Calculated properties

Zn$_2$Ru$_2$YC (#123) by hybrid DFT (HSE06) (remark: without LO-TO splitting) -> highest zone-center phonon frequency 508 cm-1
LuK$_3$Br$_6$ (#12), keeping the K$_3$LaBr$_6$ lattice by DFT (r2SCAN) -> mean distance to the nearest neighbour 2.952 Å, mean distance from the Lu site to its 6 nearest neighbours 2.770 Å
Zn$_2$LuSbSO$_5$ (#1) by DFT (PBEsol) -> formation energy -1.77 eV/atom
Zr₂Ir₂BiSb (No. 115) by hybrid DFT (HSE06) -> theoretical smallest direct gap 1.733 eV
KClF$_2$ (#194) by DFT (r2SCAN) (remark: without LO-TO splitting) -> highest zone-center phonon frequency 584 cm-1
CoPt3 (Pm-3m) by DFT (r2SCAN) -> volume 14.5 Å³/atom; vs observed: volume = 14.06 Å³/atom (diffraction)
NaLiAg2HfS4 (P-42m), +2% biaxial strain in the (001) plane, other dimensions held by MVS -> theoretical band gap 2.56 eV
Ti$_2$Zr$_3$Zn (#123) by r²SCAN-L -> formation energy -0.04 eV/atom